Compound, Space group, Case, experiment, Method, Remark, Result
Ti6GaN, R-3, -, -, DFT-PBEsol, -, elastic constant C33 258.9 GPa; elastic constant C44 57.62 GPa; Poisson's ratio (Hill average) 0.302; longitudinal speed of sound in a polycrystal 6.529 km/s; transverse speed of sound in a polycrystal 3.475 km/s; elastic Debye temperature 470.9 K
ScFe2SnO6, R3, "Bi on the Sn site, on 1 of 4 sublattice sites", -, DFT-HSE06, "doubtful: the cells may be in different spin or electronic states, so their differences needn't come from the stated change", net spin moment of the cell 3 μB
Ni2AgIn, P-3m1, "Ge on the In site (6-fold site), on 1 of 9 sublattice sites", -, DFT-r2SCAN, -, substitution energy -0.39 eV
MgAg2Cu, Fmmm, -, -, DFT-HSE06, -, volume 16.5 Å³/atom
RbNiC2N2Br, I4/mmm, "neutral Ni vacancy (next to 4 N), 28-atom cell", -, r2SCAN+rVV10, doubtful: the cell isn't fully relaxed, net spin moment of the cell 2 μB; largest spin moment on one atom 1.571 μB
Pt3Ni, R-3m, "(11-20) surface, 4.1 Å film", -, DFT-r2SCAN, -, net moment 0.73 μB/atom
CaMgLaAg(110) slab, P4mm, d_slab = 5.3 Å, -, HISS+SOC, -, calculated band gap 0.00 eV
HgZn4Te5(100) slab, Imm2, d_slab = 6.5 Å, -, DFT-HSE06, -, electron affinity 3.35 eV
β-Y2Si2O7, -, "Mo on the Y site, on 1 of 6 sublattice sites", -, DFT-r2SCAN, -, substitution energy 6.37 eV
NbW3Mo2, P4/mmm, "vanadium on the W site (next to 8 W), on 1 of 12 sublattice sites", -, DFT-PBEsol, -, substitution energy -0.30 eV
SrAuZn2Sn(100) slab, I4mm, d_slab = 4.4 Å, -, DFT-PBEsol, -, work function 3.38 eV
MgZn5Se4Te2(10-10) slab, P31m, d_slab = 6.2 Å, -, HISS, doubtful: it includes the strain energy of another functional's geometry, surface energy 0.33 J/m2
CoAl3, P6_3/mmc, -, "CoAl3 (phase not stated): formation enthalpy -36.4 kcal/mol, or -0.395 eV/atom (298 K)", PET-OMat-S (machine-learned potential), -, energy of formation -0.40 eV/atom
Ta3Nb4CN6, I4mm, "Sb on the Nb site (site 3 of 4), with 25% antimony", -, DFT-PBEsol, -, density of states within about 0.4 eV of the Fermi level 0.445 states/eV per atom
Ga2Te5, C2/m, "two-dimensional structure, 2-layer", "Ga2Te5 (I4/m): smallest direct gap 1.36 eV (film, optical absorption corrected for scattering)", r2SCAN+D3(BJ), -, calculated smallest direct gap 0.902 eV
NiFe, -, "(110) slab, film thickness ~10 Å, {110}-oriented with respect to the parent cubic axes, Co in place of the outermost Fe", -, DFT-PBEsol, -, work function 4.46 eV